{"compound": "Na6S5O", "space_group": "P31m, No. 157", "method": "HSE06@PBE", "calculated band gap [eV]": 2.08}
{"compound": "diamond (carbon)", "system": "biaxially strained by -1.5% in the (001) plane", "method": "PBEsol", "remark": "without LO-TO splitting", "highest zone-center phonon frequency [cm⁻¹]": 1344, "experiment": "unstrained C (diamond, Fd-3m): highest zone-centre phonon = 1332 cm⁻¹ (single crystal, T2g, Raman)"}
{"compound": "LaYAl2O6", "space_group": "I-42m, No. 121", "system": "under uniaxial strain of -1% in the [001] direction", "method": "PBEsol", "lattice constant a [Å]": 5.274, "lattice constant c [Å]": 7.463, "density [g/cm³]": 6.044, "mean distance to the nearest neighbour [Å]": 1.986, "shortest distance from O to its first shell of neighbours [Å]": 1.866, "longest distance from O to its first shell of neighbours [Å]": 1.903}
{"compound": "GeNiSi", "space_group": "F-43m, No. 216", "system": "fixed CoNiSi cell", "method": "PBEsol", "net magnetic moment [μB per atom]": 0.00}
{"compound": "WMoO6", "space_group": "P4mm, No. 99", "system": "under uniaxial strain of -0.8% in the [100] direction", "method": "MACE-MPA-0 (machine-learned potential)", "remark": "without LO-TO splitting", "highest zone-center phonon frequency [cm⁻¹]": 971}
{"compound": "MnRuAs", "space_group": "P-62m, No. 189", "system": "biaxially strained by +3% in the (0001) plane", "method": "PBEsol", "lattice constant a [Å]": 6.635, "lattice constant c [Å]": 3.432, "density [g/cm³]": 8.793, "mean distance to the nearest neighbour [Å]": 2.518, "shortest distance from Ru to its first shell of neighbours [Å]": 2.433, "longest distance from Ru to its first shell of neighbours [Å]": 2.491, "experiment": "unstrained MnRuAs (P-62m): a = 6.518, c = 3.619 Å"}
{"compound": "CdZnTe2", "space_group": "Pmn2_1, No. 31", "system": "biaxially strained by -1% in the (001) plane", "method": "PBE+D3", "energy relative to the unstrained cell [meV/atom]": 1.682, "mean in-plane stress, positive in tension [GPa]": -0.874}
{"compound": "vacancy-ordered double perovskite cesium hexachlorostannate", "system": "+2.4% [001] uniaxial strain, lateral dimensions fixed", "method": "PBEsol", "mean distance to the nearest neighbour [Å]": 2.721, "shortest distance from Cl to its first shell of neighbours [Å]": 2.449, "longest distance from Cl to its first shell of neighbours [Å]": 2.458}
{"compound": "Cd3PAs", "space_group": "Cmme", "method": "PET-OMat-S (machine-learned potential)", "remark": "without LO-TO splitting", "highest zone-center phonon frequency [cm⁻¹]": 237}
{"compound": "rubidium cadmium fluoride (RbCdF3)", "space_group": "Pm-3m, No. 221", "system": "biaxially strained by -1.5% in the (110) plane", "method": "WC", "remark": "doubtful", "hole mass (harmonic mean over directions) [m_e]": 0.931}
{"compound": "MoSSe", "system": "2D form", "method": "PBE", "lowest optical phonon at the zone centre (negative if imaginary) [cm⁻¹]": 199.6}
{"compound": "PbTiCl3I3", "system": "2D form, biaxially strained in plane by -1.6%", "method": "PBEsol", "electron affinity [eV]": 5.05}
{"compound": "inverse trirutile Mn2TeO6", "space_group": "P4_2/mnm, No. 136", "method": "r2SCAN", "net magnetic moment [μB per atom]": 0.89}
{"compound": "rock-salt titanium nitride", "system": "biaxially strained by -1% in the (110) plane", "method": "PBEsol", "volume [Å³ per atom]": 9.2, "experiment": "unstrained TiN (Fm-3m): volume = 9.49 Å³/atom (diffraction)"}
{"compound": "TiTaAl2", "space_group": "P4/mmm, No. 123", "method": "PET-OMAD-S (machine-learned potential)", "shear modulus (Hill average) [GPa]": 72.11, "Young's modulus (Hill average) [GPa]": 182.2}
{"compound": "Na2Zn2CS", "space_group": "P4mm, No. 99", "system": "fixed Na2Mn2CS cell", "method": "PBE", "density of states within about 0.2 eV of the Fermi level [states/eV per atom]": 0.110}
{"compound": "Ta3V3GaGe", "space_group": "R3, No. 146", "system": "biaxially strained by +0.75% in the (10-10) plane", "method": "PBEsol", "volume [Å³ per atom]": 15.1}
{"compound": "zirconium disulfide (ZrS2)", "space_group": "P2_1/c, No. 14", "method": "rSCAN", "remark": "doubtful: it includes the strain energy of another functional's geometry", "energy relative to the P42/nmc structure [meV/atom]": -173.9}
{"compound": "Sb2Te2Se", "system": "2D form, biaxially strained in plane by +1%", "method": "PBEsol", "mean distance to the nearest neighbour [Å]": 2.816, "height between the outermost atoms [Å]": 6.548, "shortest distance from Se to its first shell of neighbours [Å]": 2.620, "longest distance from Se to its first shell of neighbours [Å]": 3.128}
{"compound": "Ho3Ni2B3C3", "space_group": "P63/m", "method": "PBE", "formation energy [eV per atom]": -0.36}
{"compound": "Cd2AlNbS6", "space_group": "R3, No. 146", "system": "biaxially strained by +0.75% in the (11-20) plane", "method": "PBE", "calculated smallest direct gap [eV]": 1.030}
{"compound": "MoCrO6", "space_group": "Amm2, No. 38", "method": "optB88-vdW", "hole mass (harmonic mean over directions) [m_e]": 1.523}
{"compound": "MgCd2HgTe4", "space_group": "Pm, No. 6", "system": "-2.25% [010] uniaxial strain, lateral dimensions fixed", "method": "PBEsol", "calculated smallest direct gap [eV]": 0.596}
{"compound": "Yb", "space_group": "P63/mmc", "method": "PET-OMat-S (machine-learned potential)", "volume [Å³ per atom]": 29.9, "experiment": "Yb (Fm-3m): volume = 41.28 Å³/atom (diffraction)"}